DFT results

Within GGA-PBE, orthorhombic Mo$_4$V in Fmmm (-3% [100] uniaxial strain) is found to have a lattice parameter a of 3.038 Å, a unit-cell parameter b of 4.483 Å, a c lattice constant of 22.11 Å, a crystallographic density D$_x$ of 9.590 g cm⁻³, an average nearest-neighbor distance of 2.654 Å and a minimum distance from Mo to its nearest neighbors of 2.619 Å.

Within GGA-PBEsol, LaGaO3 in Pm-3m (at 2 GPa) is found to have a theoretical VBM–CBM gap of 3.34 eV. In the lab, LaGaO3 (Pnma) at ambient pressure shows a band gap of 4.4 eV.

beta-Sn3N4 in P63/m was studied in PBE0@PBE, where its theoretical min. direct gap equals 1.989 eV. When Sn3N4 (γ, spinel, Fd-3m) is measured, the band gap is 1.55 eV.

Within WC, trigonal AgCu$_2$LiTe$_2$ in P$\bar{3}$m1 is found to have a theoretical VBM–CBM gap of 0.00 eV.

orthorhombic zirconium titanate in Pmn2$_1$ (sheared by +6.75% between the [100] and [010] axes) was studied in r²SCAN, where its theoretical min. direct gap equals 3.849 eV. Experiment gives unstrained ZrTiO4 (alloy, Pbcn) a band gap of 3.65 eV (diffuse reflectance at room temperature).

Within GGA-PBEsol, rhombohedral CdGeMgO$_6$Sn in R3 (+1% [1$\bar{1}$00] uniaxial strain) is found to have a hole conductivity effective mass (directional harmonic mean) of 1.980 m_0, an E$_{strained}$ − E$_{unstrained}$ of 0.834 meV/atom and a uniaxial stress (+ tensile, − compressive) of 2.361 GPa.

Within B3LYP, CdSiO3 in Cm is found to have a theoretical VBM–CBM gap of 1.55 eV. As measured, CdSiO3 (P21/c) has a band gap of 5.1 eV (powder, 10 K, synchrotron UV-VUV luminescence excitation edge).

Within r2SCAN+rVV10, tetragonal Ca$_2$F$_8$GeSn in P4mm (at 1 GPa) is found to have a lattice parameter a of 4.103 Å, a c lattice constant of 9.550 Å, a crystallographic density D$_x$ of 4.375 g cm⁻³, an average nearest-neighbor distance of 2.150 Å, a minimum distance from Sn to its nearest neighbors of 2.105 Å and a maximum distance from Sn to its first-shell neighbors of 2.197 Å.

Within MACE-MPA-0 (machine-learned potential), LaFe3Si2 in P6/mmm (-1.2% biaxial strain in the (0001) plane) is found to have an E$_{strained}$ − E$_{unstrained}$ of 3.443 meV/atom and a mean in-plane stress (negative in compression) of -3.185 GPa.

cubic tungstia in Pm$\bar{3}$m (+2% biaxial strain in (001), no Poisson relaxation) was studied in GGA-PBE, where its theoretical VBM–CBM gap equals 0.52 eV. As measured, WO3 (P21/c) has a band gap of 2.7 eV (n-type).

monoclinic HfMoSi$_6$Ta in P2 (ε$_{biax}$ = +2.4% in the (100) plane) was studied in GGA-PBEsol, where its volume equals 15.0 Å³/atom.

Within vdW-DF2, tetragonal GeSi$_3$ in P$\bar{4}$m2 is found to have a volume of 22.7 Å³/atom.